DFT results

In2GaAlS6 (space group P-6m2) by GW (G0W0@PBE) → calculated minimum vertical band gap 1.251 eV
NaCoAs3O9 (space group Cc) by PBE+U → cell parameter a 11.68 Å, b 7.078 Å, lattice parameter c 10.28 Å, conventional-cell β 92.50 degrees
Mg2CdZn2Se5 (space group Imm2) by DFT (r2SCAN) → lowest zone-centre optic mode frequency (negative when imaginary) 40.15 cm-1, orientationally averaged electronic relative permittivity ε_r,∞ 5.434, n_∞ (orientational average) 2.331
Na2LiSbO4 (space group P-6m2) by DFT (PBEsol) → cell parameter a 3.602 Å, lattice parameter c 9.233 Å, crystallographic density D_x 3.820 g cm⁻³, nearest-neighbor distance averaged over all atoms 2.066 Å, minimum first-shell distance around Sb 1.871 Å, first-shell Sb bond distance (max.) 2.080 Å
rhombohedral potassium hexafluoroarsenate(V) by PET-MAD-S 1.6 (machine-learned potential) → atomic volume 13.7 Å³ per atom; vs expt.: volume = 14.17 Å³/atom (291 K, diffraction)
InAlAsBi (space group Pmm2), under biaxial strain of -3% in the (100) plane by DFT (r2SCAN) (remark: doubtful: the gap is so narrow that the bands may be crossed or inverted) → calculated minimum vertical band gap 0.126 eV
Cd2HfTiO6 (space group R3), +1% biaxial strain in the (0001) plane by DFT (PBEsol) → total energy per atom referenced to zero strain 2.402 meV per atom, mean in-plane stress (negative in compression) 3.370 GPa
GeGa2Te4 (space group R-3m) by optB86b-vdW → electronic DOS in a window of about ±0.2 eV centered on the Fermi energy 0.407 states/eV per atom
In6P5As (space group C222), under biaxial strain of +2.4% in the (001) plane by SevenNet-0 (machine-learned potential) → atomic volume 27.5 Å³ per atom
ordered Mg0.5Cd0.5SnO3 (space group Pmn21), under biaxial strain of -0.75% in the (001) plane by MACE-MPA-0 (machine-learned potential) → total energy per atom referenced to zero strain 1.225 meV per atom, mean in-plane stress (negative in compression) -2.217 GPa
Pb3S2Se (space group P-3m1) by MACE-MPA-0 (machine-learned potential) → shear modulus (VRH average) 23.51 GPa, modulus of elasticity (Hill average) 60.52 GPa, elastic stiffness coefficient c11 76.81 GPa, elastic stiffness coefficient c12 27.73 GPa, elastic stiffness coefficient c13 37.38 GPa, elastic stiffness coefficient c33 68.32 GPa
CsCl-type MnPd by LDA (VWN) → total magnetic moment per atom 0.00 μ_B/atom